crystal; symmetry; theory; result; lab value
orthorhombic B1 Mn1 Ta1; Pmma; DFT-r2SCAN; volume per atom 11.0 Å^3/atom; -
FePd3; Imm2; r2SCAN + spin-orbit coupling; "magnetic anisotropy energy density 0.37 MJ/m³; E_MCA 0.13 meV per magnetic atom; μ₀H_K 1.1 T; κ (magnetic hardness) 0.80; BH_max limit 147 kJ/m³; total spin magnetisation (μ₀M_spin) 0.86 T"; FePd3 (Pm-3m): saturation moment per atom = 1.1 μB (magnetic induction)
hexagonal H9 Ir2 Rb3; P6₃/mmc; DFT-r2SCAN; me* 1.30 m_e; -
Hf4RuRh3; P4/mmm; DFT-r2SCAN; "real part of the dielectric function at 633 nm -1.9; Im(ε) at 633 nm 11"; -